Crystal  Space group  Case  observed  Theory  Remark  Result
RbO3Cl  R3m, No. 160  -  a = 6.092, c = 8.129 Å (KBrO3 type)  PBE  -  a 6.067 angstrom; c-axis length 9.215 angstrom
HfZrTiN3  P3m1  Mn substituting for Ti, 1 in 4  -  PBE  doubtful  a 3.166 angstrom; c-axis length 7.661 angstrom; avg. dopant–NN distance (6 neighbors) 2.177 angstrom; ΔV/V (per-atom volumes) -0.846 %
TaNbAsP  Imm2, No. 44  -  -  PBEsol  -  a 3.358 angstrom; unit cell dimension b 3.388 angstrom; c-axis length 11.46 angstrom
InGaSeTe  P-6m2  P substituting for Te, 1 in 8  -  PBE+D3(BJ)  -  a 4.044 angstrom; c-axis length 16.51 angstrom; avg. dopant–NN distance (3 neighbors) 2.358 angstrom; ΔV/V (per-atom volumes) -2.393 %
Hf4ZrN5  Immm, No. 71  -  -  r2SCAN  -  a 3.199 angstrom; unit cell dimension b 4.527 angstrom; c-axis length 16.02 angstrom; ρ 12.53 g/cm³; mean nearest-neighbor separation 2.244 angstrom; shortest nearest-neighbor distance 2.221 angstrom
4H-silicon carbide  -  P_Si (site 2 of 2), on 1 of 16 sublattice sites  -  PBE  -  a 3.093 angstrom; c-axis length 10.08 angstrom; avg. dopant–NN distance (4 neighbors) 1.844 angstrom; ΔV/V (per-atom volumes) -0.517 %
CoCu  P-6m2, No. 187  -  -  PBEsol  -  a 2.461 angstrom; c-axis length 4.184 angstrom; ρ 9.269 g/cm³; mean nearest-neighbor separation 2.461 angstrom; shortest nearest-neighbor distance 2.461 angstrom
alpha-silicon nitride  -  Ga_Si (site 2 of 2), on 1 of 12 sublattice sites  -  PBEsol  -  a 7.873 angstrom; c-axis length 5.634 angstrom; avg. dopant–NN distance (4 neighbors) 1.876 angstrom; ΔV/V (per-atom volumes) 2.253 %
Ta  Im-3m  -  a = 3.31 Å (bcc)  r2SCAN  -  a 3.309 angstrom
Ni7Sn4  P-6m2, No. 187  -  -  PBE  -  a 4.260 angstrom; c-axis length 10.42 angstrom
rock-salt lanthanum antimonide  -  -  a = 6.47 Å (rock-salt)  PBEsol  -  a 6.451 angstrom
InGa3Sb3As  Amm2, No. 38  -  -  r2SCAN  -  a 4.336 angstrom; unit cell dimension b 8.686 angstrom; c-axis length 12.29 angstrom
SrSi2  P-3m1  -  -  PBEsol  -  a 3.961 angstrom; c-axis length 5.023 angstrom
cubic aluminum fluoride  -  -  -  PBE  -  a 3.648 angstrom
Cs6InAs3  P2_1/m, No. 11  -  a = 10.469, b = 6.356, c = 12.208 Å (diffraction structure determination, on the paper's own axes)  PBE  -  a 10.83 angstrom; unit cell dimension b 6.466 angstrom; c-axis length 12.46 angstrom
GeSi5N8  I-4, No. 82  -  -  PBEsol  -  a 6.501 angstrom; c-axis length 6.549 angstrom